Computed values

Formula & Space group & System & Method & Result & experimental value \\
\hline
TaBiO4 & P21 & - & r2SCAN+D3 & formation energy -2.43 eV per atom & - \\
CdSiP2 & I-42d & - & QSGW with the vertex & band gap by QSGW with the vertex 2.22 eV; least direct gap by QSGW with the vertex 2.22 eV & band gap = 2.2 eV (chalcopyrite, 0 K), smallest direct gap = 2.71 eV (300 K, reflectance spectra) \\
MnZnF4 & P-4m2 & - & r2SCAN+U & volume 11.5 Å³ per atom & - \\
CaNiAsH2 & P-6m2 & - & PBEsol & logarithmic mean energy of the phonons that couple 25.8 meV; London penetration depth without defects 52 nm; coherence length without defects 2683 nm; product of λ and the phonons' mean square energy 1445 meV² & - \\
TaAg2CsSe4 & Ama2 & spin-restricted & r2SCAN+rVV10 & volume 30.6 Å³ per atom & - \\
BiAg6O8 & Fm-3m & - & r²SCAN & volume 16.9 Å³ per atom & - \\
rhombohedral LaAlO3 & R-3c & temperature: 300, grain: 20 & Boltzmann equation in r2SCAN & mean lattice thermal conductivity at 300 K by the Boltzmann equation in r2SCAN 10.20 W/(m K); lattice thermal conductivity in its worst direction at 300 K by the Boltzmann equation in r2SCAN 9.55 W/(m K); ratio of the best direction's lattice thermal conductivity to the worst's at 300 K by the Boltzmann equation in r2SCAN 1.20; mean width of the phonons, as a share of their frequency, at 300 K by the Boltzmann equation in r2SCAN 2.1 %; share of the lattice thermal conductivity that is tunnelling between modes at 300 K by the Boltzmann equation in r2SCAN 7 %; lattice thermal conductivity in r2SCAN at 300 K in grains of 20 nm 6.9 W/(m K) & thermal conductivity = 0.32 W/(cm K) (single crystal, substrate at superconducting YBCO bolometer operating temperature) \\
demicheleite-(I) (BiSI) & - & - & r2SCAN+rVV10 & volume 31.8 Å³ per atom & volume = 29.62 Å³/atom (diffraction) \\
Hg2CuSbF6 & P-31m & - & r2SCAN+rVV10, for the best-conducting or the mean polarisation & photon energy at which transitions between bands give an ε2 of 1 for the best-conducting or the mean polarisation 0.60 eV; energy of the lowest plasmon for the best-conducting or the mean polarisation 4.01 eV & - \\
IrHfH3 & Cmcm & - & r²SCAN & formation energy -0.44 eV per atom & - \\
MgBiO2Cl & Cmcm & - & r²SCAN & formation energy -1.92 eV per atom & - \\
Au5Ca3 & P-62m & - & PBEsol & formation energy -0.72 eV per atom & - \\